{"compound": "VTl2F4", "space_group": "#139", "system": "ε_biax = +2.4% in the (001) plane", "method": "PBEsol+DMFT", "largest screened d-shell local moment in the paramagnetic phase [μ_B]": 2.958, "largest unscreened (instantaneous) d-shell local moment [μ_B]": 2.998}
{"compound": "KLiMgTe2", "space_group": "I-4m2", "method": "PET-MAD-S 1.6+D3(BJ) (machine-learned potential)", "Hill shear modulus [GPa]": 8.71, "Hill-averaged Young's modulus [GPa]": 22.77, "single-crystal elastic constant C11 [GPa]": 44.16, "single-crystal elastic constant C12 [GPa]": 6.25, "single-crystal elastic constant C13 [GPa]": 9.14, "single-crystal elastic constant C33 [GPa]": 39.20}
{"compound": "Zr3Si", "space_group": "#139", "method": "SevenNet-0 (machine-learned potential)", "volume per atom [Å³ per atom]": 20.3}
{"compound": "Cs3TaS2Se2", "space_group": "#42", "system": "ε_biax = +2% in the (001) plane", "method": "r2SCAN", "lowest Γ-point phonon frequency excluding acoustic modes (imaginary reported as negative) [1/cm]": 32.03}
{"compound": "Ag2Al2STe2Se", "space_group": "#5", "method": "PBEsol", "Hill shear modulus [GPa]": 16.24, "Hill-averaged Young's modulus [GPa]": 42.60, "ω_max(Γ) of the simulation cell [1/cm]": 392.8, "energy relative to the composition-weighted average of Ag2Al2STe3 and Ag2Al2SSe3 in their C2 forms [meV atom⁻¹]": 11.69, "VRH Poisson's ratio": 0.312, "longitudinal sound velocity vl (polycrystalline) [km/s]": 3.402}
{"compound": "GeZr2S3Se3", "space_group": "P3m1", "system": "+1.5% biaxial strain in the (10-10) plane, other dimensions held", "method": "r²SCAN+rVV10", "mean nearest-neighbour distance [angstrom]": 2.564, "distance from selenium to the closest atom in its first coordination shell [angstrom]": 2.564, "distance from Se to its farthest first-shell neighbor [angstrom]": 2.691}
{"compound": "ordered Ga0.25Al0.75N", "space_group": "#215", "system": "P = 5 GPa", "method": "PBEsol", "volume per atom [Å³ per atom]": 10.5}
{"compound": "Mg2Hg2Se3Te", "space_group": "P3m1", "system": "+2% biaxial strain in the (0001) plane, other dimensions held", "method": "SevenNet-l3i5+D3(BJ) (machine-learned potential)", "elastic strain energy [meV atom⁻¹]": 7.042, "mean in-plane stress σ∥ (positive = tensile) [GPa]": 1.840}
{"compound": "TiNbMoZn", "space_group": "#99", "system": "-1% uniaxial deformation along [001]", "method": "HSE06", "lowest Γ-point phonon frequency excluding acoustic modes (imaginary reported as negative) [1/cm]": 138.1}
{"compound": "Ti2CoAl3", "space_group": "#123", "method": "LDA", "density of states within about 0.4 eV of the Fermi energy [states/eV per atom]": 0.778}
{"compound": "SrLaAgSSe2", "space_group": "#63", "method": "SOGGA", "calculated band gap [eV]": 1.60}
{"compound": "PtNi5", "space_group": "P4/mmm", "method": "LDA", "net spin moment [μB per atom]": 0.56}
{"compound": "LaNi4Sn", "space_group": "#65", "method": "PBEsol", "remark": "without LO-TO splitting", "highest-frequency Γ mode without LO–TO splitting [1/cm]": 286}
{"compound": "GeSi6C", "space_group": "#156", "method": "r2SCAN", "crystallographic density Dx [g/cm³]": 2.923, "mean nearest-neighbour distance [angstrom]": 2.216, "a-axis lattice constant [angstrom]": 3.674, "c [angstrom]": 12.30, "mean radius of the first coordination shell around the germanium site [angstrom]": 2.029}
{"compound": "ZrAgZn", "space_group": "P-6m2", "method": "HSE06", "density of states within about 0.2 eV of the Fermi energy [states/eV per atom]": 0.475, "mean carrier speed at the Fermi energy [10⁵ m/s]": 4.719}
{"compound": "α-silver gallium oxide", "space_group": "#166", "method": "PBEsol on HSE06 bands+SOC", "isotropically averaged electron mobility μe at 300 K [cm2/V·s]": 250.7, "electron mobility perpendicular to the c axis at 300 K [cm2/V·s]": 197.2, "electron mobility along the c axis at 300 K [cm2/V·s]": 357.6, "μe along the stress axis at 300 K [cm2/V·s]": 197.2, "mean electron mobility transverse to the applied stress at 300 K [cm2/V·s]": 277.4, "hole mobility at 300 K averaged over x, y and z [cm2/V·s]": 28.26}
{"compound": "Sc2InGaS6", "space_group": "#6", "method": "rev-vdW-DF2", "enthalpy of formation [eV atom⁻¹]": -1.34}
{"compound": "ordered GaP0.5As0.5", "space_group": "#12", "method": "HSE06", "calculated lowest direct bandgap [eV]": 1.349, "observed": "GaP0.5As0.5 (alloy, F-43m): smallest direct gap 2.04 eV (polycrystal, 1e+17 carriers per cm³, 300 K, electroreflectance)"}
{"compound": "tetragonal perovskite barium titanate", "system": "under biaxial strain of -2.4% in the (110) plane, other dimensions fixed", "method": "LDA", "mean clamped-ion dielectric constant": 6.338, "direction-averaged n(0)": 2.517, "observed": "unstrained BaTiO3 (P4mm): electronic permittivity 5.4; unstrained BaTiO3 (perovskite, P4mm): refractive index 2.4"}
{"compound": "sulfur", "space_group": "#67", "system": "P = 8 GPa", "method": "HSE06+D3", "volume per atom [Å³ per atom]": 18.7, "observed": "S (Fddd) at ambient pressure: volume 26.15 Å³/atom (293 K, diffraction)"}
{"compound": "fluorite-type strontium chloride", "system": "-0.8% uniaxial deformation along [110]", "method": "HISS+SOC", "calculated band gap [eV]": 7.29, "observed": "unstrained SrCl2 (Fm-3m): band gap 7.5 eV"}
{"compound": "LiCu2BiS4", "space_group": "#121", "method": "PBEsol", "volume per atom [Å³ per atom]": 20.4}
{"compound": "Sn2Ge5C", "space_group": "#35", "system": "ε_biax = -0.8% in the (100) plane", "method": "HSE06", "density of states within about 0.2 eV of the Fermi energy [states/eV per atom]": 0.066, "elastic strain energy [meV atom⁻¹]": 1.494, "mean in-plane stress σ∥ (positive = tensile) [GPa]": -1.361}
{"compound": "α-quartz silica", "system": "ε_biax = -2% in the (0001) plane", "method": "DD-PBE0", "calculated lowest direct bandgap [eV]": 10.68, "observed": "unstrained SiO2 (P42/mnm): optical gap 8.75 eV (single crystal, 290 K, optical absorption threshold)"}
{"compound": "SrCuGe3", "space_group": "#107", "method": "vdW-DF2", "enthalpy of formation [eV atom⁻¹]": -0.27}
{"compound": "Au2CdSiSeTe3", "space_group": "Cm", "method": "LDA", "remark": "doubtful: the gap is so narrow that the bands may be crossed or inverted", "calculated lowest direct bandgap [eV]": 0.111}
{"compound": "ZnAlBO4", "space_group": "#82", "system": "ε_biax = -1.6% in the (001) plane", "method": "r2SCAN", "lowest Γ-point phonon frequency excluding acoustic modes (imaginary reported as negative) [1/cm]": 189.3, "mean clamped-ion dielectric constant": 2.962, "direction-averaged n(0)": 1.721, "birefringence Δn (ne − no)": 0.002}
{"compound": "potassium fluoride", "space_group": "#225", "system": "ε_biax = -1.6% in the (111) plane", "method": "SCAN", "calculated lowest direct bandgap [eV]": 6.962, "observed": "unstrained KF (Fm-3m): band gap 10.8 eV"}
{"compound": "yttrium orthovanadate", "space_group": "#141", "method": "PET-OMAD-S (machine-learned potential)", "average κL at 300 K [W m⁻¹ K⁻¹]": 8.164, "κL perpendicular to c at 300 K [W m⁻¹ K⁻¹]": 6.634, "phonon thermal conductivity along the c-axis at 300 K [W m⁻¹ K⁻¹]": 11.22, "average lattice thermal conductivity of the isotopically pure crystal at 300 K [W m⁻¹ K⁻¹]": 8.175, "observed": "thermal conductivity 12.1 W/(m K) (along c, 295 K, quasi-one-dimensional flash method), thermal conductivity 8.9 W/(m K) (in the basal plane, 295 K, quasi-one-dimensional flash method), thermal conductivity 9.5 W/(m K) (single crystal, along c, undoped, approximate literature average)"}
{"compound": "Pb7S2SeTe4", "space_group": "R3m", "method": "LDA", "remark": "doubtful: the gap is so narrow that the bands may be inverted", "directional harmonic mean hole mass ⟨1/mh*⟩⁻¹ [m0]": 0.086}
{"compound": "BaYPd2P2", "space_group": "P-3m1", "method": "PET-OMat-S (machine-learned potential)", "remark": "without LO-TO splitting", "highest-frequency Γ mode without LO–TO splitting [1/cm]": 287}
{"compound": "MgYAuGa", "space_group": "#216", "method": "PBEsol", "enthalpy of formation [eV atom⁻¹]": -0.66}